With DFT (LDA), we obtain for tetragonal KLaTi2O6 (P4/mmm) a theoretical min. direct gap of 1.989 eV.
Calculations on monoclinic PdNi3Ge2Si2 (Pm) (at a pressure of 10 GPa) with DFT-PBEsol yield a maximum first-shell bond length around palladium of 2.940 Å and a volume strain εV of -5.249 %.
Calculations on orthorhombic ordered Si0.5Ge0.5 (Pmm2) with DFT-PBE yield a unit-cell parameter a of 3.964 Å, a unit-cell edge length b of 7.921 Å, a unit cell dimension c of 5.585 Å, a density of 3.815 g/cm³, a mean NN distance of 2.399 Å and a minimum distance from Ge to its nearest neighbors of 2.411 Å.
With rSCAN, we obtain for tetragonal Mn3Ag2Al5 (P4/mmm) a N(E) within ~0.2 eV of EF of 0.398 states/eV per atom, a spin polarization P close to the Fermi level of -18.49 % and a highest spin magnetic moment among all atomic sites of 2.739 μ_B.
Calculations on tetragonal Sr3Nb2SnO9 (P4/mmm) with SevenNet-l3i5 (machine-learned potential) (remark: without LO-TO splitting) yield a highest-frequency Γ mode without LO–TO splitting of 639 cm^-1.
Calculations on rhombohedral K4ZnPAs (R3m) with HSE06@PBE yield a theoretical min. direct gap of 1.526 eV.
Calculations on trigonal MgBe2P2 (P-3m1) (under uniaxial strain of -0.8% in the [11-20] direction) with DFT (LDA) (remark: without LO-TO splitting) yield a highest-frequency Γ mode without LO–TO splitting of 537 cm^-1.
With DFT-PBEsol, we obtain for monoclinic ordered Ta0.5Nb0.5Al3 (C2/m) a formation energy from the elements of -0.38 eV atom⁻¹.
Calculations on monoclinic CaBrCl (P2/m) (+2.4% equibiaxial strain in (001)) with DFT-HSE06 yield a theoretical min. direct gap of 6.200 eV.
Calculations on triclinic ordered BeI1.25Br0.75 (P1) with GLLB-SC (remark: doubtful) yield a mh* (harmonic average over directions) of 3.127 m_0.
Calculations on h-BN (P63/mmc) (-0.5% equibiaxial strain in (0001)) with r2SCAN+rVV10 yield a unit-cell parameter a of 2.489 Å, a unit cell dimension c of 6.525 Å, a density of 2.355 g/cm³, a mean NN distance of 1.437 Å, a minimum distance from B to its nearest neighbors of 1.437 Å and a maximum first-shell bond length around boron of 1.437 Å. When unstrained BN (hexagonal (h-BN), P63/mmc) is measured, a = 2.504, c = 6.666 Å. When unstrained BN (hexagonal, P63/mmc) is measured, the density is 2.28 g/cm³ (theoretical (X-ray) density).
With PBE+U, we obtain for tetragonal InFeF6 (P42nm) a formation energy from the elements of -2.72 eV atom⁻¹.
With PET-MAD-S 1.6 (machine-learned potential), we obtain for Na2AuAlCl6 (P4/mmm) a cell volume per atom of 25.5 Å^3/atom.
With r2SCAN+rVV10, we obtain for a 2D sheet of WTeSe a theoretical min. direct gap of 1.367 eV.
Calculations on NiAs-type CrTe (P63/mmc) (-3% equibiaxial strain in (0001)) with BLYP yield a cell volume per atom of 24.5 Å^3/atom. In experiments on unstrained CrTe (P63/mmc), the volume is 21.31 Å³/atom (diffraction).
With PBE+D3(BJ), we obtain for hexagonal W2TaReS8 (P-6m2) (+2% strain along [11-20], no Poisson relaxation) a theoretical bandgap of 0.00 eV.